Simulation summary

trigonal Pt2In3 (space group P-3m1)
functional: HSE06
bulk modulus: 127 GPa

monoclinic CBr3F3Ge (space group C2/m), external pressure of 2 GPa
functional: r2SCAN+rVV10
me*: 1.43 m_0

Ta7Ru (space group I4/mmm)
functional: PBEsol+DMFT
computed band-gap energy: 0.00 eV

trigonal ZrNb3C2P2 (space group P3m1)
functional: HSE12s+SOC
N(E) within ~0.2 eV of EF: 0.217 states/eV per atom

tetragonal Ba2HfTaO6 (space group P4/mmm), (110)-plane biaxial strain: +1%
functional: r²SCAN
N(E) within ~0.2 eV of EF: 0.248 states/eV per atom
E(ε) − E(0): 3.029 meV/atom
avg. in-plane stress (+ = tension): 3.659 GPa

monoclinic UHf2O6 (space group C2/m)
functional: PBEsol
enthalpy of formation: -3.44 eV/atom

Y2S2Se (space group R-3m), on the lattice of Bi2S2Se
functional: CAM-B3LYP
computed band-gap energy: 6.12 eV

monoclinic Pd3RuTe6 (space group Cm)
functional: PBEsol
mean distance d_avg of the 6 nearest atoms from the Ru site: 2.612 angstrom

ilmenite-type ZnSnO3 (space group R-3), -2% [0001] uniaxial strain
functional: HSE06
volume per atom: 11.3 A^3/atom

halite (NaCl), (110)-plane biaxial strain: +2.25%
functional: PBEsol
density ρ: 2.135 g/cm3
avg. NN distance rNN: 2.816 angstrom
minimum distance from Na to its nearest neighbors: 2.816 angstrom
distance from sodium to the furthest atom in its first coordination sphere: 2.868 angstrom
lattice strain Δd/d0 of the (110) planes: -1.527 %
observed: unstrained NaCl (halite, Fm-3m): density = 2.17 g/cm³ (298 K)

orthorhombic ordered W0.25Mo0.75S1.5Se0.5 (space group Imm2)
functional: PET-MAD-S 1.6+D3(BJ) (machine-learned potential)
volume per atom: 18.5 A^3/atom

cubic TlSrF3 (space group Pm-3m)
functional: PBEsol
strong-absorption edge at α = 10 × 10⁴ cm⁻¹: 4.604 eV
R at 589 nm: 7.734 %
index of refraction at 589 nm: 1.770
extinction coefficient at 589 nm: 0.000
index of refraction at 193 nm: 1.672
extinction coefficient at 193 nm: 0.924

Zr6Co4AgAu (space group I4/mmm)
functional: r²SCAN
cell parameter a: 4.466 angstrom
c lattice constant: 20.66 angstrom
density ρ: 8.770 g/cm3
avg. NN distance rNN: 2.753 angstrom
minimum distance from Zr to its nearest neighbors: 2.689 angstrom
distance from zirconium to the furthest atom in its first coordination sphere: 3.158 angstrom

tetragonal Ti2FeIr2PdAl2 (space group P-4m2)
functional: HSE06
volume per atom: 13.8 A^3/atom

orthorhombic NbGe2 (space group Pnma)
functional: LDA
remark: doubtful: it includes the strain energy of another functional's geometry
enthalpy of formation: -0.33 eV/atom
observed: NbGe2 (hexagonal, P6222): formation enthalpy = -87.1 kJ/mol, or -0.301 eV/atom (298 K, derived from disproportionation temperature and thermodynamic data)

tetragonal Nb2Ga (space group I4/mmm)
functional: PBEsol+DMFT
long-time d-shell moment in the paramagnet (maximum over sites): 0.157 μB
max. instantaneous d moment: 1.741 μB
mass enhancement factor: 1.121

orthorhombic ScTaO4 (space group Cmmm), -2% [010] uniaxial strain
functional: PBEsol
cell parameter a: 6.656 angstrom
b-axis length: 6.715 angstrom
c lattice constant: 3.131 angstrom
density ρ: 6.881 g/cm3
avg. NN distance rNN: 1.995 angstrom
minimum distance from Sc to its nearest neighbors: 2.082 angstrom

tetragonal LiCdBN2 (space group I-4m2)
functional: RPA@r2SCAN
enthalpy of formation: -0.46 eV/atom

tetragonal Mn2RuGa (space group P4/mmm)
functional: r2SCAN+SOC
remark: not the ground state
magnetic moment: 1.75 Bohr magnetons per atom
observed: Mn2RuGa (C1b, F-43m): saturation moment per atom = 0.1 μB (cubic film)

CO2 (space group P42/mnm), started as P41212
functional: RPA@r2SCAN
enthalpy of formation: -1.37 eV/atom

tetragonal Na2UF8 (space group I4/mmm), +3.6% biaxial (001) strain at constant perpendicular cell length
functional: PBEsol
directional harmonic mean hole mass ⟨1/mh*⟩⁻¹: 5.131 m_0
E(ε) − E(0): 4.420 meV/atom
avg. in-plane stress (+ = tension): 1.210 GPa

Re4CrSi3 (space group I4/mcm)
functional: PBEsol
computed band-gap energy: 0.00 eV

orthorhombic BaNb2O6 (space group Pmma)
functional: vdW-DF2
computed band-gap energy: 1.90 eV
observed: BaNb2O6 (C2221): band gap = 3.84 eV (powder, diffuse reflectance)

monoclinic La2Ir5PtCd (space group Cm), external pressure of 20 GPa
functional: PBEsol
volume per atom: 17.2 A^3/atom

triclinic C2H6N10S2 (space group P-1)
functional: PBEsol+D3(BJ)
volume per atom: 10.2 A^3/atom

bilayer nickelate La3Ni2O6
functional: SevenNet-0 (machine-learned potential)
volume per atom: 14.1 A^3/atom
observed: volume = 13.83 Å³/atom (298 K, diffraction)

trigonal MgCdZn4O6 (space group P3)
functional: DD-RSH-CAM
computed band-gap energy: 3.56 eV

tetragonal Nb4Al3 (space group I4/mmm), (001)-plane biaxial strain: -1.5%
functional: PBEsol
volume per atom: 16.8 A^3/atom

hexagonal NaSnAs (space group P63mc)
functional: HSE06
computed direct band gap: 0.968 eV
observed: smallest direct gap = 0.76 eV (powder, diffuse reflectance)

tetragonal LaRuVSi2 (space group I-4m2)
functional: TPSS
remark: doubtful: it includes the strain energy of another functional's geometry
enthalpy of formation: -0.63 eV/atom

orthorhombic CBr3F (space group Pnma), external pressure of 1.5 GPa
functional: PET-OMAD-S+D3(BJ) (machine-learned potential)
volume per atom: 21.8 A^3/atom

FeV2S4 (space group C2/m)
functional: LDA
remark: doubtful: it includes the strain energy of another functional's geometry
enthalpy of formation: -1.09 eV/atom